DFT results

| Compound | Space group | Case | Method | Remark | Result | expt. |
|---|---|---|---|---|---|---|
| fcc elemental silver (211) | - | - | r2SCAN | - | E$_{vac}$ − E$_F$ 4.19 eV | Ag (Fm-3m): work function = 4.6 eV (approximate) |
| PbLaCuS$_3$ | #62 | - | r²SCAN+rVV10 | - | DOS effective mass of electrons m$_{de}$ 1.06 m₀; minimum directional electron effective mass 0.22 m₀; maximum directional electron effective mass 9.65 m₀; CB to CB+1 separation ΔE at the CBM k-point 0.02 eV; m*$_{DOS}$,h 5.97 m₀; lowest hole effective mass in any crystal direction 2.28 m₀ | - |
| LiBiCr2O8 | R3 | (11-20) surface | HSE06, with the vacuum from r²SCAN+rVV10 | - | ionisation energy calculated with HSE06 7.93 eV; EA (HSE06, most stable surface) 4.83 eV | - |
| SnSe, doped with 10^19.7 cm⁻³ Na, grown at 475 °C with anion share 1 | - | - | VASP (PBEsol with hybrid band edges) | - | log₁₀ of the valence-band hole concentration in cm⁻³ 19.70; log10 of the compensating charge concentration in cm⁻³ 15.03; supersaturation Δμ -0.102 eV | - |
| barytocalcite barium calcium carbonate | - | - | a hybrid's calculation of manganese's light (HSE06 ΔSCF on r²SCAN+U's structure, scaled to measurement) | - | E$_{em}$(Mn²⁺) 2.13 eV | - |
| TaCrSi (101) | #62 | - | r2SCAN | - | surface formation energy 2.73 J m-2 | - |
| beryllium-doped GaAs with a dopant concentration of 10^19.25 cm⁻³, annealed at 550 °C after growth at 550 °C, an anion share of 0.75 and a hydrogen partial pressure of 10^−1 bar | - | - | VASP (PBEsol with hybrid band edges) | in holes, at the solubility limit | common logarithm of the doping limit per cubic centimetre 19.60 | - |
| AgNbTe$_2$ | #186 | - | r²SCAN+rVV10 | - | E$_f$ -0.31 eV atom⁻¹ | - |
| Rh$_2$Ge (013) | #62 | - | r2SCAN | - | E$_{vac}$ − E$_F$ 4.80 eV | - |
| Si: the Si(001) surface with 2 Cl and 1 Si added, structure 423d3a | - | - | Our DFT code (PBEsol) | - | energy relative to the initial configuration 0.17 eV | - |
| Al$_2$GeSiSe$_6$ | #1 | - | r²SCAN+rVV10 | - | net spin moment 0.00 Bohr magnetons per atom | - |
| Ca$_2$H$_3$Br | #164 | - | r2SCAN | - | calculated lowest direct bandgap 2.54 eV | - |
| sulvanite-type Cu3VTe4 | P-43m | - | r²SCAN+rVV10 | - | atomic volume 25.0 Å³/atom | - |
| PrMg$_2$ | #129 | interstitial hydrogen atom (H$_{\mathrm{i}}$) | r2SCAN | 4f moments left out | E$_{bind}$ (single H interstitial) 0.63 eV; effective volume of one added hydrogen atom -3.1 Å³; ΔM$_{tot}$ of the cell on adding one H atom -0.47 μB | - |
| Ba$_2$Zn (001) | #139 | - | r²SCAN+rVV10 | - | E$_{vac}$ − E$_F$ 2.68 eV | - |
| CuFe$_2$S$_6$ | #14 | - | r²SCAN+rVV10 | the magnetic order is undecided | maximum local moment m$_{max}$ 0.13 μB; μ$_{0M}$ 0.04 T; magnitude of the spin polarisation of the Fermi-level density of states 22 %; ferromagnetic stabilization energy relative to the lowest competing magnetic order 3 meV per magnetic atom | - |
| TiV$_2$Ru$_5$Ge$_2$ | #127 | - | r2SCAN | - | maximum local moment m$_{max}$ 1.73 μB; μ$_{0M}$ 0.19 T; magnitude of the spin polarisation of the Fermi-level density of states 41 %; ferromagnetic stabilization energy relative to the lowest competing magnetic order 7 meV per magnetic atom | - |
| Hf$_2$Ga$_3$ | #43 | - | r2SCAN | - | net spin moment 0.00 Bohr magnetons per atom | - |
| HfO$_2$ containing an isolated titanium atom at chemical potential Δμ(O) = −3 eV | - | - | Our DFT code (r²SCAN, Freysoldt) | Fermi level 2 eV below the conduction edge | E$_{form}$ 0.229 eV | - |
| Ag$_5$Au$_3$Sn$_4$O$_{12}$ | #189 | wavelength: 633, thickness: 10 | r²SCAN, for the best-conducting or the mean polarisation | - | lowest plasmon energy ħω_p (highest-conductivity or averaged polarization) 0.52 eV | - |
| Y2Co2I | P-6m2 | - | r2SCAN | the magnetic order is undecided | maximum local moment m$_{max}$ 1.69 μB; μ$_{0M}$ 0.28 T; magnitude of the spin polarisation of the Fermi-level density of states 12 %; ferromagnetic stabilization energy relative to the lowest competing magnetic order 2.1 meV per magnetic atom | - |
| TlIF$_6$ | #148 | - | vdW-DF-cx | - | calculated lowest direct bandgap 3.88 eV | - |
| Cs$_3$SrSnCl$_7$ | #107 | - | r²SCAN+rVV10 | - | E$_f$ -2.21 eV atom⁻¹ | - |
| Ba$_3$Ta$_6$Si$_4$O$_{26}$ | #189 | - | r2SCAN | - | E$_f$ -3.23 eV atom⁻¹ | - |
| ZnNiF6 | P-31c | - | r²SCAN+rVV10 | - | net spin moment 0.00 Bohr magnetons per atom | - |
| GaN–AlN alloy (12% AlN) doped with Mg to 10^16.5 cm⁻³, grown at 1000 °C, anion share 1 and a hydrogen partial pressure of 10^0 bar, with a post-growth anneal at 1000 °C | - | - | HSE (33% exact exchange) | hydrogen from H2 or its compound with the anion, whichever gives it the lower chemical potential | acceptor ionization energy E$_A$ 0.515 eV | - |
| Sr3V2O8 | R-3m | - | r2SCAN | - | self-trapping energy E$_{ST}$ for electrons 0.85 eV; depth of the electron polaron state below the conduction band minimum 2.03 eV; depth of the small electron polaron state localised on vanadium 2.03 eV | - |
| NV⁻ center in diamond with Si at the back site under (+1.8, −0.6, 0)% strain | - | - | VASP (PBE) | - | zero-field splitting D 2585 MHz; transverse zero-field splitting E 166 MHz; ¹³C isotropic hyperfine constant a at the C1 site 93.1 MHz; b(¹³C) at C1 24.0 MHz | - |
| Au/Ir/Pd(111) under +1.1% strain | - | - | RPBE | - | d-band centre position E$_d$ -3.51 eV; lowest second-layer exchange energy 0.80 eV; electrochemical dissolution potential 1.63 V | - |
| BaPt(SeO$_3$)$_2$ | #12 | - | r2SCAN | - | net spin moment 0.00 Bohr magnetons per atom | - |
| Ra$_5$Sc$_4$O$_{11}$ | #9 | compare: mixture | PBEsol | - | V$_0$ (PBEsol) 17.47 Å³/atom; PBEsol formation energy -3.039 eV atom⁻¹ | - |
| Zn-doped GaAs (10^20.7 cm⁻³) grown at 900 °C with an anion share of 0.6 | - | - | VASP (PBEsol) | - | log₁₀ of the valence-band hole concentration in cm⁻³ 20.70; base-10 logarithm of the equilibrium solubility in cm⁻³ 20.81; supersaturation Δμ -0.0789 eV | - |